Calculated properties

rock-salt MgO, (1 1 0) facet, 9.0 Å film | PBEsol | computed minimum direct band gap: 2.035 eV; vs experimental value: bulk MgO (rock-salt, Fm-3m): band gap 7.8 eV (approximate)
indium gallium arsenide In2GaAs3 [P3m1] | r2SCAN (remark: doubtful: the gap is so narrow that the bands may be crossed or inverted) | computed minimum direct band gap: 0.054 eV
PbSnSSe [R3m], (11-20) surface, 10.7 Å film | LDA | computed minimum direct band gap: 0.869 eV
ordered Ga0.5Al0.5N [P4/mmm], (1 1 0) facet, 4.1 Å film | PBEsol | computed minimum direct band gap: 2.049 eV
marcasite-type OsP2, (0 1 0) facet, 8.8 Å film | r2SCAN | computed minimum direct band gap: 0.812 eV
ordered Zr0.5Ti0.5O2 [I-4m2], (1 0 0) facet, 7.8 Å film | HSEsol | computed minimum direct band gap: 4.862 eV; vs experimental value: bulk Zr0.5Ti0.5O2 (alloy, Pbcn): band gap 3.65 eV (diffuse reflectance at room temperature)
platinum sulfide PtS2 [P-3m1], nanosheet, 1 layer | HSE06 | computed minimum direct band gap: 2.825 eV
GaAgSbCl [R3m], (11-20) facet, 8.7 Å film | rSCAN | computed minimum direct band gap: 1.858 eV
Sb2Se3 [Pnma], nanosheet, 1 layer | HSE06@PBE | computed minimum direct band gap: 1.330 eV; vs experimental value: bulk Sb2Se3 (orthorhombic, Pnma): smallest direct gap 1.17 eV (298 K)
ordered In0.75Ga0.25Se [Pm], nanosheet, 2 layers | PBE0@PBE | computed minimum direct band gap: 2.334 eV
wurtzite BP, (10-10) facet, 8.3 Å film | PBE | computed minimum direct band gap: 1.829 eV; vs experimental value: BP (F-43m): smallest direct gap 4.25 eV (film, photo- and electroreflectance)
ordered Hf0.5Zr0.5O2 [P21/m], (0 0 1) facet, 7.1 Å film | HSE06@PBE (remark: doubtful: the cells may differ in a second way, such as a distortion that only some of them made, so their differences needn't come from the stated change) | computed minimum direct band gap: 5.531 eV
ordered Hf0.25Zr0.75O2 [Immm], (0 1 0) facet, 10.4 Å film | r2SCAN | computed minimum direct band gap: 3.170 eV
ordered In0.4Ga0.4Al0.2Sb [R3m] | HSE06 | computed minimum direct band gap: 0.259 eV
lithium magnesium arsenide LiMgAs [P4/nmm], (1 0 0) facet, 7.9 Å film | PBE+D3(BJ) (remark: doubtful: the gap is so narrow that the bands may be crossed or inverted) | computed minimum direct band gap: 0.103 eV
vanadium manganese cobalt antimonide V2MnCoSb2 [R3m] | PBE | computed minimum direct band gap: 0.171 eV
Sr2Li2CTe [Pmn21], (1 0 0) facet, 8.2 Å film | PBE+D3(BJ) | computed minimum direct band gap: 0.458 eV
Ga3As2Sb [C2], (1 0 0) facet, 12.4 Å film | PW91 | computed minimum direct band gap: 0.811 eV
ordered SnS1.5Se0.5 [C2/m], nanosheet, 1 layer | r2SCAN+D3(BJ) | computed minimum direct band gap: 1.356 eV
zinc-blende SiGe [F-43m], (110) surface, 4.0 Å film, hydrogen-capped | r2SCAN | computed minimum direct band gap: 2.421 eV
AlBAsSb [R3m], (11-20) surface, 3.9 Å film | PBE | computed minimum direct band gap: 1.323 eV
ordered GaAs0.5P0.5 [Cm], (0 1 0) facet, 17.6 Å film | HSE06@PBE | computed minimum direct band gap: 2.065 eV; vs experimental value: GaAs0.5P0.5 (alloy, F-43m): smallest direct gap 2.04 eV (polycrystal, 1e+17 carriers per cm³, 300 K, electroreflectance)
ilmenite SnCdO3 [R-3], (11-20) facet, 8.2 Å film | PBEsol | computed minimum direct band gap: 1.240 eV; vs experimental value: bulk SnCdO3 (ilmenite, R-3): band gap 3.07 eV
BiSb3Te6 [Cm], nanosheet, 1 layer | PBE+D3(BJ) | computed minimum direct band gap: 0.525 eV; vs experimental value: bulk BiSb3Te6 (alloy, R-3m): band gap 0.17 eV (FTIR absorption edge)